compound  symmetry  functional  result  expt.
Sc3Au4Ga4  Immm  r2SCAN meta-GGA  real part of the dielectric constant at a wavelength of 633 nm 0.80; imaginary part of the relative permittivity at 633 nm 15  -
C5H12N8O8  I-4  r2SCAN+rVV10  ΔH_f -0.19 eV atom⁻¹  -
RuMgSc2C  P4/mmm  r2SCAN meta-GGA  ρλ figure of merit along the worst transport axis 27.2 ×10⁻¹⁶ Ω m²  -
Np3LiRb2S8  P1  r2SCAN+rVV10  average volume per atom 30.2 Å³ per atom  -
C2H10Ga2Ge4N2O12  P-1  r2SCAN+rVV10  energy above hull (E_hull) 56 meV/atom; energy of cohesion 4.49 eV atom⁻¹; density ρ 3.51 g/cm³  -
PdLi2P2O7  Imma  r2SCAN meta-GGA  average volume per atom 12.4 Å³ per atom  volume 11.42 Å³/atom (diffraction)
PuTl2Te2O8  P-1  r2SCAN+rVV10  ΔH_f -1.60 eV atom⁻¹  -
MgPd6Ga5  Cmmm  r2SCAN meta-GGA  unscreened Drude plasma energy 6.88 eV; lowest principal unscreened plasma frequency 6.66 eV; ħω of the lowest plasmon 13.21 eV; −ε_1/ε_2 at 633 nm 1.5; solar-weighted absorptance of an optically thick sample 28 %; visible light transmission (VLT) through a 10 nm film 53 %  -
Sc3Mg2Zr3  Immm  r2SCAN meta-GGA  avg. Bader charge (Sc) 1.05 e; avg. Bader charge (Mg) 0.38 e; avg. Bader charge (Zr) -1.31 e  -
La8Ge5Bi  I-4  r2SCAN meta-GGA  ΔH_f -0.99 eV atom⁻¹  -
Ga2Mg9Sr  I41/amd  r2SCAN meta-GGA  average volume per atom 23.3 Å³ per atom  -
CdMgPbO4  Imma  r2SCAN meta-GGA  band gap E_g neglecting spin-orbit coupling (r2SCAN) 1.24 eV  -